crystal & space group & system & theory & remark & result & experimental value \\
\hline
MoHfS4 & Cmmm & - & r²SCAN & - & formation energy -1.0 eV per atom & - \\
SnSiGe2 & R3m, #160 & -2.4% [0001] uniaxial strain & DFT-LDA & - & density of states within about 0.2 eV of the Fermi level 0.072 states/eV per atom & - \\
Al8AsP3Sb4 & R3m, #160 & uniaxially strained by +3% along [11-20], zero transverse strain & HSE06@PBE & - & theoretical smallest direct gap 0.822 eV & - \\
moncheite (platinum ditelluride) & - & (10-10) in-plane biaxial strain of -2% & PBE+D3(BJ) & - & volume 24 Å³ per atom & unstrained PtTe2 (P-3m1): volume = 24.43 Å³/atom (diffraction) \\
ScTaO4 & Pc & - & PBE0 & - & theoretical band gap 5.3 eV & - \\
BiSbSeTe2 & C2/m & C2/m order with 67% unlike pairs & PET-OMAD-S+D3(BJ) (machine-learned potential) & - & formation energy -0.2 eV per atom & - \\
Ge2As2Te5 & P-3m1, #164 & (0001) in-plane biaxial strain of +0.8% & rev-vdW-DF2 & doubtful: the gap is so narrow that the bands may be inverted & hole mass (harmonic mean over directions) 0.106 m_e & - \\
cubic perovskite barium titanate & - & pressurized to 4 GPa & GGA-PBEsol & - & lattice constant a 3.942 Å; density 6.322 g/cm³; mean distance to the nearest neighbour 2.134 Å; mean distance from the Ti site to its 6 nearest neighbours 1.971 Å & BaTiO3 (E2_1 (perovskite type), Pm-3m) at ambient pressure: a = 3.98 Å; BaTiO3 (cubic, Pm-3m) at ambient pressure: density = 6.017 g/cm³ (above 393 K) \\
tin diselenide & I-42d, #122 & - & PET-OMat-S (machine-learned potential) & - & elastic constant C44 10.54 GPa; Poisson's ratio (Hill average) 0.218; longitudinal speed of sound in a polycrystal 1.903 km/s; transverse speed of sound in a polycrystal 1.143 km/s; elastic Debye temperature 115.5 K & SnSe2 (1T, CdI2-type, P-3m1): Debye temperature = 180 K (powder, calorimetric, low-temperature heat capacity) \\
Na2Zn2CSe & P4mm, #99 & +1.2% [001] uniaxial strain & RPBE+D3 & - & mean electron effective mass 0.12 electron masses & - \\
W3MoC4 & Amm2, #38 & - & MACE-MPA-0 (machine-learned potential) & - & bulk modulus 459 GPa & - \\
Hf4PdCd & C2/m & -1% uniaxial strain along [010] & SevenNet-l3i5 (machine-learned potential) & - & energy relative to the unstrained cell 0.294 meV/atom; uniaxial stress, positive in tension -0.441 GPa & - \\
cubic lanthanum aluminate & Pm-3m, #221 & -1.5% [110] uniaxial strain & GGA-PBE & - & energy relative to the unstrained cell 2.732 meV/atom; uniaxial stress, positive in tension -5.125 GPa & - \\
HfSnS4 & - & 2D slab & HSE & - & electron affinity 6.0 eV & - \\
HgBa2Ca2Zn3O8 & P4/mmm, #123 & +1.6% [100] uniaxial strain & PET-OMAD-S (machine-learned potential) & - & energy relative to the unstrained cell 0.978 meV/atom; uniaxial stress, positive in tension 1.470 GPa & - \\
FeCoPt2B4 & Pm, #6 & (100) in-plane biaxial strain of +0.8% & DFT-LDA & doubtful: the average over energy may be far from the value at the Fermi level itself, and can even change the other way & density of states within about 0.2 eV of the Fermi level 0.243 states/eV per atom & - \\
Sr2MgGe2O7 & P-421m & -0.5% uniaxial strain along [001] & PET-MAD-S 1.6 (machine-learned potential) & - & energy relative to the unstrained cell 0.134 meV/atom; uniaxial stress, positive in tension -0.567 GPa & - \\
Na4Fe4PAs3 & Pmm2, #25 & - & DFT-LDA & - & density of states within about 0.4 eV of the Fermi level 0.536 states/eV per atom & - \\
SnReS4 & P-6m2, #187 & - & PBE+D3(BJ) & - & density 6.110 g/cm³; mean distance to the nearest neighbour 2.494 Å; lattice constant a 3.414 Å; lattice constant c 11.66 Å; mean distance from the Re site to its 6 nearest neighbours 2.423 Å & - \\
Ge3Br2I4 & P-3m1, #164 & (0001) in-plane biaxial strain of -1% & HSE06@PBE & - & theoretical band gap 1.8 eV & - \\
V3Hf2Ta3C8 & Pm, #6 & - & WC & - & theoretical band gap 0.0 eV & - \\
layered Li2MnO3 & C2/m, #12 & -0.75% [100] uniaxial strain & MACE-MPA-0 (machine-learned potential) & not the ground state & volume 9 Å³ per atom & unstrained Li2MnO3 (C2/m): volume = 8.24 Å³/atom (diffraction) \\
Zn3SSe2 & I-4m2, #119 & -3% [001] uniaxial strain & PBE0@PBE & - & theoretical band gap 3.3 eV & - \\
AgIn & Pm, #6 & - & revTPSS & - & density of states within about 0.2 eV of the Fermi level 0.307 states/eV per atom & - \\